DFT (PBEsol) run on scandium indium gallium nitride ScIn2GaN4 (space group No. 8), (001)-plane biaxial strain: -0.5% finished: lattice parameter along the a axis = 12.46 Å, b-axis lattice constant = 3.411 Å, c-axis lattice parameter = 5.953 Å, volumetric mass density = 5.929 g/cm^3, mean nearest-neighbour distance = 2.033 Å, smallest first-neighbour distance of scandium = 2.050 Å
PBE+D3(BJ) run on niobium sulfide NbS2 (space group No. 164) finished: lattice parameter along the a axis = 3.321 Å, c-axis lattice parameter = 5.731 Å, volumetric mass density = 4.764 g/cm^3, mean nearest-neighbour distance = 2.469 Å [experimental value: NbS2 (P-3m1): a = 3.42, c = 5.938 Å (film, 293 K, synchrotron powder XRD); NbS2 (rhombohedral, R3m): density 4.4 g/cm³ (298 K)]
DFT (PBE) run on delta′-Ti2N, (001)-plane biaxial strain: +0.8% finished: mean atomic volume = 12.9 Å3/atom [experimental value: unstrained Ti2N (I41/amd): volume 12.58 Å³/atom (diffraction)]
Tersoff (force field) run on orthorhombic tridymite (SiO2) (space group C2221), +4.5% uniaxial strain along [010] finished: strain energy per atom = 9.301 meV per atom, uniaxial stress (tension positive) = 4.469 GPa
r2SCAN meta-GGA run on ZrSiC2 (space group P3m1) (remark: doubtful) finished: hole effective mass m_h* harmonically averaged over directions = 1.182 m0
DFT-LDA run on ZrSiO4 (space group No. 65) finished: mean atomic volume = 10.1 Å3/atom [experimental value: ZrSiO4 (I41/amd): volume 10.91 Å³/atom (diffraction)]
DFT (PBE) run on Ga2AlN3 (space group Cm) finished: CBM effective mass = 0.21 m0
DFT (PBEsol) run on HfTa2Nb3C6 (space group Cm), +1.5% biaxial strain in the (100) plane finished: DOS near E_F (about ±0.4 eV) = 0.324 states/eV per atom, strain energy per atom = 9.114 meV per atom, average in-plane stress (tensile positive) = 8.723 GPa
r²SCAN+D4 run on calcium iodide CaI2 (space group No. 58) finished: mean atomic volume = 40.9 Å3/atom
r2SCAN meta-GGA run on molybdenum phosphide MoP (space group No. 194) finished: DOS near E_F (about ±0.4 eV) = 0.416 states/eV per atom
PBE0 run on BaHF (space group No. 216), keeping the SrHF lattice finished: theoretical VBM–CBM gap = 5.53 eV
HSE06@PBE run on Zn2CdHgTe4 (space group P-42m) finished: theoretical VBM–CBM gap = 1.05 eV
DFT-LDA run on AlFeNP (space group No. 156) (remark: not the ground state) finished: net magnetic moment μ = 0.90 μB/atom
PBE+D3(BJ) run on Al2NP (space group P3m1) finished: ΔH_f = -0.55 eV per atom
PET-OMat-S (machine-learned potential) run on Ti3SiO8 (space group No. 12) finished: mean atomic volume = 10.0 Å3/atom
DFT (PBEsol) run on α-InCuSe2, (001)-plane biaxial strain: -0.5% finished: strain perpendicular to the (001) plane = 0.662 %